formula & space group & system & method & remark & result & experimental value \\
\hline
Nb-W-Al-Sn compound Nb3W3AlSn & R3, no. 146 & - & r2SCAN+rVV10 & - & formation energy -0.07 eV per atom & - \\
ordered Hg0.25Mg0.75O & P-4m2, no. 115 & - & MACE-MPA-0 (machine-learned potential) & - & V/N 13.5 Å3/atom & - \\
Ru-Ga compound RuGa2 & Fddd, no. 70 & at 4.5 gigapascals & DFT-r2SCAN & - & V/N 13.7 Å3/atom & - \\
K2CdBr3Cl & Cm, no. 8 & - & DFT-HSE06 & - & mean nearest-neighbour (NN) separation for bromine 2.817 angstrom; mean nearest-neighbour (NN) separation for chlorine 2.549 angstrom & - \\
Ta-Nb-Co-Cu compound TaNbCo3Cu & R3m, no. 160 & biaxial ε∥ = +1.5%, (0001) plane & DFT-HSE06 & without LO-TO splitting & maximum zone-center phonon frequency (no LO-TO splitting) 406 cm⁻¹ & - \\
RbLiWO4 (rubidium lithium tungsten oxide) & I-4, no. 82 & - & PET-OMAD-S (machine-learned potential) & without LO-TO splitting & maximum zone-center phonon frequency (no LO-TO splitting) 939 cm⁻¹ & - \\
Co-Ni-Mn compound Co3NiMn4 & Im-3m, no. 229 & - & MEAM (force field) & - & V/N 11.4 Å3/atom & - \\
PbSi7C2Ge6 & Imm2, no. 44 & [001] axis strained uniaxially by +0.8% & BEEF-vdW & - & DOS within ~0.4 eV of EF 0.212 states/eV per atom & - \\
Ta-Nb-V compound Ta2NbV2 & Amm2, no. 38 & - & PET-MAD-S 1.6 (machine-learned potential) & - & bulk modulus K 145 GPa & - \\
Ti-Nb compound TiNb & Imma, no. 74 & - & PET-OMat-S (machine-learned potential) & - & formation energy 0.04 eV per atom & - \\
LiGaS2 (lithium thiogallate) & I-42d, no. 122 & using the LiInS2 cell parameters & DFT-HSE06 & - & calculated smallest direct gap 3.585 eV & unstrained LiGaS2 (Pna21): band gap 4.15 eV \\
1T-SiTe2 & P-3m1 & +1% uniaxial strain along [11-20] & optB88-vdW & without LO-TO splitting & maximum zone-center phonon frequency (no LO-TO splitting) 289 cm⁻¹ & - \\
Zn5S2Se2Te & R3m, no. 160 & biaxial ε∥ = +1.5%, (10-10) plane & HSE12+SOC & - & V/N 23.3 Å3/atom & - \\
SrCa2Te3 (strontium calcium telluride) & P-3m1, no. 164 & - & DFT-r2SCAN & - & V/N 34.2 Å3/atom & - \\
NaZnBN2 & I-4m2, no. 119 & - & DFT-PBEsol & - & static relative permittivity 10.9 & - \\
Na2SnTeO6 & R3, no. 146 & [0001] axis strained uniaxially by +1% & MACE-MPA-0 (machine-learned potential) & - & V/N 13.7 Å3/atom & unstrained Na2SnTeO6 (P21/c): volume 11.35 Å³/atom (diffraction) \\